## CdZnO$_{2}$ in P3m1, #156
GGA-PBEsol results
calculated energy band gap: 0.00 eV

## CuIn in P6$_{3}$/mmc, #194
GGA-PBEsol results
N(E) within ~0.2 eV of E$_{F}$: 0.446 states/eV per atom
average electron speed at the Fermi level: 10.00 10⁵ m/s

## AlZn$_{3}$ in R-3m, #166, (0001) biaxial strain, ε$_{∥}$ = +3%, ε$_{⊥}$ = 0
r²SCAN-L results
N(E) within ~0.2 eV of E$_{F}$: 0.297 states/eV per atom
average electron speed at the Fermi level: 13.65 10⁵ m/s
mean in-plane normal stress in the tension-positive convention: 4.767 GPa

## NaBiHf$_{2}$O$_{6}$ in Imm2, #44, +1% uniaxial strain parallel to [001]
r2SCAN meta-GGA results
volume per atom: 13.2 Å3/atom

## In$_{4}$GaPAs$_{4}$ in Imm2, #44
r2SCAN meta-GGA results
remark: doubtful: the gap is so narrow that the bands may be inverted
orientationally averaged effective hole mass (harmonic average): 0.061 mₑ

## HfNi$_{2}$Si$_{2}$ in Fmmm, #69
GGA-PBEsol results
calculated energy band gap: 0.00 eV

## scheelite CaWO$_{4}$
PET-OMAD-S (machine-learned potential) results
isotropic shear modulus μ (Hill approximation): 27.54 GPa
aggregate Young's modulus Y (VRH): 74.26 GPa
elastic constant C$_{11}$: 141.5 GPa
elastic constant C$_{12}$: 69.89 GPa
elastic constant C$_{13}$: 46.76 GPa
elastic constant C$_{33}$: 127.8 GPa
observed: shear modulus 37 GPa, Young's modulus 96 GPa, C11 150.6 GPa (4.2 K, ultrasound velocities), C12 65.2 GPa (1.5 K, ultrasound velocities), C13 50.4 GPa (single crystal, 293 K), C33 135.6 GPa (4.2 K, ultrasound velocities)

## In$_{2}$GaAlP$_{4}$ in R3m, #160
r²SCAN+SOC results
calculated direct gap E$_{g}$,dir: 1.311 eV

## SnGeSi$_{4}$ in I-4m2, #119
GGA-PBEsol results
elastic constant C$_{33}$: 129.1 GPa
elastic constant C$_{44}$: 60.18 GPa
Poisson's ratio (Voigt–Reuss–Hill average): 0.234
theoretical Vickers hardness (H$_{v}$, empirical model): 7.596 GPa
aggregate compressional wave velocity V$_{P}$: 6.230 km/s
v$_{t}$ (polycrystal): 3.672 km/s

## CaFe2O4-type SrIn$_{2}$O$_{4}$
DD-r²SCANH results
calculated energy band gap: 4.51 eV
observed: band gap 3.6 eV (tunnel structure)

## Ir$_{2}$SnPb$_{3}$ in Pn-3m, #224
GGA-PBEsol results
frequency of the lowest Γ-point optical mode (negative values denote imaginary frequencies): 48.12 cm^-1

## MnPt$_{2}$Ni$_{9}$ in P-3m1, #164
GGA-PBEsol results
formation energy from the elements: -0.06 eV/atom

## Rb2AuCl in R-3m
GAM results
bulk elastic modulus: 13 GPa

## ScTaP$_{2}$ in I4$_{1}$/amd, #141
GGA-PBEsol results
volume per atom: 16.5 Å3/atom

## γ''-NbNi$_{3}$, +1% uniaxial strain parallel to [001]
MS-PBEl results
volume per atom: 12.0 Å3/atom
observed: unstrained NbNi3 (I4/mmm): volume 12.14 Å³/atom (diffraction)

## Nb$_{3}$Au in Pm-3n, #223, (110) biaxial strain, ε$_{∥}$ = +1%, ε$_{⊥}$ = 0
HSE06 hybrid DFT results
remark: without LO-TO splitting
ω$_{max}$(Γ): 187 cm^-1

## Nb$_{2}$V$_{2}$CN$_{3}$ in Pm, #6
BLYP results
calculated energy band gap: 0.00 eV

## Rb$_{2}$MnCl$_{5}$Br in I4mm, #107
r²SCAN+rVV10 results
average electron effective mass: 0.74 mₑ

## BaCaSe2 in P63/mmc, on the lattice of BaCaS2
DD-RSH-CAM results
calculated direct gap E$_{g}$,dir: 3.633 eV

## Ag$_{2}$GeSiTe$_{4}$ in Fmm2, #42
revTPSS results
remark: doubtful: it includes the strain energy of another functional's geometry
formation energy from the elements: 0.05 eV/atom

## BeZn$_{3}$O$_{4}$ in I-42m, #121
HSE06 hybrid DFT results
remark: without LO-TO splitting
ω$_{max}$(Γ): 667 cm^-1

## MgCdO$_{2}$ in R3m, #160, under 2 GPa
PBEsol0 results
calculated direct gap E$_{g}$,dir: 2.800 eV

## Al$_{5}$PAs$_{3}$Sb in Imm2, #44
vdW-DF results
calculated energy band gap: 1.35 eV

## Lu$_{2}$Zr$_{2}$S$_{7}$ in Fd-3m, #227
revPBE0 results
calculated direct gap E$_{g}$,dir: 2.089 eV

## NaCa2AsO in P4/mmm
r²SCAN+D3(BJ) results
formation energy from the elements: -1.94 eV/atom

## C$_{2}$H$_{6}$Zn in P2$_{1}$/c, #14, under 1 GPa
PET-OMat-S+D3(BJ) (machine-learned potential) results
frequency of the lowest Γ-point optical mode (negative values denote imaginary frequencies): 68.59 cm^-1

## Sr4SbTe2Cl in I4/mmm
HSE12s+SOC results
calculated direct gap E$_{g}$,dir: 1.593 eV

## In3PSb2 in Imm2
r2SCAN meta-GGA results
frequency of the lowest Γ-point optical mode (negative values denote imaginary frequencies): 43.28 cm^-1
orientation-averaged phonon thermal conductivity at 300 K: 12.29 W/m-K
κ$_{l}$,avg (300 K, no isotope scattering): 12.35 W/m-K

## Sr$_{3}$Al$_{2}$O$_{6}$ in I4/mmm, #139, (001) in-plane biaxial strain of -0.8%
GGA-PBEsol results
volume per atom: 12.7 Å3/atom

## RuCu$_{5}$ in R32, #155
DFT-LDA results
remark: doubtful: it includes the strain energy of another functional's geometry
formation energy from the elements: 0.23 eV/atom

## LiCa$_{2}$AgF$_{6}$ in R3, #146
r2SCAN meta-GGA results
volume per atom: 14.1 Å3/atom

## TiPt$_{2}$S$_{2}$Se$_{4}$ in P3m1, #156
HSE06+D3(BJ) results
elastic constant C$_{33}$: 49.17 GPa
elastic constant C$_{44}$: 33.15 GPa
Poisson's ratio (Voigt–Reuss–Hill average): 0.227